PBEsol predicts that Sn2SeTe(100) [C2/m] (21.3 Å thick film) has a workfunction of 4.00 eV.
HSE06 predicts that In2AlAs2Sb [P3m1] has a calculated direct gap E_g,dir of 0.688 eV.
LDA predicts that V_Te⁰ (next to 3 Nb) in TaNbTe4 [P-6m2] (24-atom supercell, elemental reference states) (remark: doubtful: it includes the strain energy of another functional's geometry) has an E_f of 2.16 eV.
Experimentally, Ag (cubic, Fm-3m) has a density of 10.49 g/cm³. PBEsol gives Ag [Cmcm] a unit-cell edge length a of 2.845 Å, a b-axis length of 4.964 Å, a c-axis length of 4.717 Å, a mass per unit volume of 10.75 g/cm³, a mean nearest-neighbor separation of 2.845 Å and an average distance from Ag to its 12 nearest neighbors of 2.867 Å.
PBE gives a neutral Sb-on-Mn antisite in MnPtSb [F-43m] (24-atom cell, from the pure elements) an E_f of 0.77 eV.
As measured, CdGeAs2 (I-42d) has a = 5.943, c = 11.217 Å (tetragonal) and a density of 5.6 g/cm³ (crystalline state). PBE gives chalcopyrite CdGeAs2 [I-42d] a unit-cell edge length a of 6.056 Å, a c-axis length of 11.50 Å, a mass per unit volume of 5.277 g/cm³, a mean nearest-neighbor separation of 2.534 Å and an average distance from Cd to its 4 nearest neighbors of 2.678 Å.
HSE06@PBE predicts that a sheet of AlOCl (aluminium oxychloride) [Pmmn] (1 ML) has an ionization potential of 8.86 eV.
PBE+D3(BJ) gives Se_Au⁰ (4-fold site) in β-gold monoselenide (36-atom cell, Se-rich growth conditions) an E_f of 0.45 eV.
PBE gives Sr2Al3InS8 [Pm] a formation energy of -1.35 eV/atom.
PBEsol gives InAlAsSb(11-20) [R3m] (4.3 Å thick film) an ionization potential of 5.22 eV.
PBE predicts that Pb2SeTe(11-20) [R-3m] (6.7 Å thick film) has a workfunction of 4.38 eV.
revTPSS predicts that B1 lithium chloride(110) (14.3 Å thick film) (remark: doubtful: it includes the strain energy of another functional's geometry) has a surface formation energy of 0.35 J m⁻².
HSE06 gives the (11-20) surface of Al2AsBi [P3m1] (6.4 Å film) an ionization potential of 5.02 eV.
Experiment gives CaSi2 (P-3m1) a volume of 22.25 Å³/atom (diffraction). PBEsol gives 3R-CaSi2 [R-3m] a volume of 21.9 A^3/atom.
PBEsol gives cubic strontium fluoride(111) (10.0 Å thick film) a calculated direct gap E_g,dir of 6.554 eV.
PW91 gives AuFeTe2(10-10) [P-3m1] (7.2 Å thick film) (remark: doubtful) a density of states N(E) averaged over approximately E_F ± 0.2 eV of 1.073 states/eV per atom.